Within LDA, Ag2CeN2 [P-3m1] is found to have a calculated electronic band gap of 0.00 eV. Within HSE, tetragonal CdRhSi<sub>2</sub> [P4/nmm] (with the lattice vectors of ZnRhSi<sub>2</sub>) is found to have a calculated electronic band gap of 0.00 eV. Within HSE, PbMn2F6 [P-31m] is found to have a calculated electronic band gap of 4.49 eV. Within GGA-PBEsol, monoclinic Ba<sub>3</sub>Cu<sub>4</sub>Sb<sub>4</sub> [C2/m] (P = 8 GPa) is found to have a calculated electronic band gap of 0.00 eV. Within GGA-PBEsol, delafossite PdCoO<sub>2</sub> [R-3m] (uniaxial strain ε = -1% along [0001]) is found to have a calculated electronic band gap of 0.00 eV. When unstrained PdCoO2 (delafossite, R-3m) is measured, the band gap is 0 eV (metallic, no gap). Within vdW-DF3-opt2, orthorhombic TiNbRh<sub>6</sub>Pb<sub>4</sub> [Cmmm] is found to have a calculated electronic band gap of 0.00 eV. tetragonal WMn<sub>2</sub>Al [P4/mmm] was studied in PBEsol+SOC, where its calculated electronic band gap equals 0.00 eV. Within GGA-PBEsol, tetragonal MgC<sub>2</sub> (magnesium acetylide) [P4<sub>2</sub>/mnm] ((100) biaxial strain, ε<sub>∥</sub> = +3%, ε<sub>⊥</sub> = 0) is found to have a calculated electronic band gap of 2.56 eV.